compound; symmetry; system; method; volume [Å³/atom]; measured
antifluorite Na2Se; -; external pressure of 1 GPa; PBEsol; 24.9; Na2Se (Fm-3m) at ambient pressure: volume = 26.31 Å³/atom (diffraction)
rock salt ClCs; Fm-3m; -; PET-OMAD-S (machine-learned potential); 40.9; volume = 43.24 Å³/atom (diffraction)
hexagonal tantalum niobium nitride (Ta2NbN3); P-62m; -; MACE-MPA-0 (machine-learned potential); 11.2; -
zinc blende CSi; -; -2% [110] uniaxial strain; PET-MAD-S 1.6 (machine-learned potential); 10.2; unstrained CSi (F-43m): volume = 10.35 Å³/atom (diffraction)
hcp Re; P63/mmc; +1.5% biaxial strain in the (10-10) plane; PET-MAD-S 1.6 (machine-learned potential); 15.0; unstrained Re (P63/mmc): volume = 14.71 Å³/atom (diffraction)
Cs2AgAsBr6; Fm-3m; -; PBEsol; 31.5; -
LiAg7; Fm-3m; -; PBE; 17.5; -
rhombohedral ordered YSc0.5In0.5N2; R-3m; -; PET-OMat-S (machine-learned potential); 13.5; -
cubic BSb; F-43m; -; WC; 18.2; -
rhombohedral BeSeTeZn; R3m; (0001) biaxial strain, ε = -2%; LDA; 20.8; -
InCu2Sn; P-6m2; -; PET-OMat-S (machine-learned potential); 19.2; -
tetragonal LaOCl; P4/nmm; -; PBEsol; 18.9; volume = 19.46 Å³/atom (diffraction)